{"compound": "Fe2GaSb", "space_group": "P21", "system": "-0.8% biaxial strain in the (001) plane", "method": "SevenNet-0 (machine-learned potential)", "volume [Å³ per atom]": 14}
{"compound": "Cr2VAs2I2", "space_group": "C2/m", "system": "-2% biaxial strain in the (001) plane", "method": "GGA-PBEsol", "remark": "doubtful: the run may have ended in a false, metastable or unconverged electronic or spin state", "volume [Å³ per atom]": 21}
{"compound": "Sr2Pd2Zn", "space_group": "C2/c", "method": "MACE-MPA-0 (machine-learned potential)", "volume [Å³ per atom]": 25}
{"compound": "Au4InBi", "space_group": "R3", "system": "+3% uniaxial strain along [0001]", "method": "DFT-LDA", "volume [Å³ per atom]": 20}
{"compound": "β-palladium hydride", "system": "+1.6% biaxial strain in the (001) plane", "method": "WC", "volume [Å³ per atom]": 9, "experiment": "unstrained PdH (Fm-3m): volume 8.12 Å³/atom (diffraction)"}
{"compound": "Sc2AlInN4", "space_group": "Fmmm", "method": "GGA-PBEsol", "volume [Å³ per atom]": 11}
{"compound": "NaAlO2", "space_group": "Fd-3m", "method": "GGA-PBEsol", "volume [Å³ per atom]": 16}
{"compound": "Al2PBr", "space_group": "R-3m", "method": "DFT-LDA", "volume [Å³ per atom]": 20}
{"compound": "Sr2TiNbO6", "space_group": "Fm-3m", "method": "MACE-MPA-0 (machine-learned potential)", "volume [Å³ per atom]": 13}
{"compound": "Ba2SnTaO6", "space_group": "P4/mmm", "method": "GGA-PBE", "volume [Å³ per atom]": 15}
{"compound": "θ-Ni2Si", "space_group": "P63/mmc", "method": "GGA-PBEsol", "volume [Å³ per atom]": 11, "experiment": "volume 10.51 Å³/atom (diffraction)"}
{"compound": "SiGe", "space_group": "I-4m2", "system": "+3% uniaxial strain along [110]", "method": "GFN1-xTB (tight binding)", "volume [Å³ per atom]": 23}
{"compound": "In4PAs3", "space_group": "P3m1", "method": "GFN1-xTB (tight binding)", "volume [Å³ per atom]": 28}
{"compound": "LiMgNdHg", "space_group": "F-43m", "method": "PET-OMat-S (machine-learned potential)", "remark": "not the ground state", "volume [Å³ per atom]": 24}
{"compound": "W2Nb3", "space_group": "Fmmm", "system": "+1% biaxial strain in the (001) plane", "method": "MACE-MPA-0 (machine-learned potential)", "volume [Å³ per atom]": 17}
{"compound": "Pt3Si7", "space_group": "Im-3m", "method": "DFT-LDA", "volume [Å³ per atom]": 16}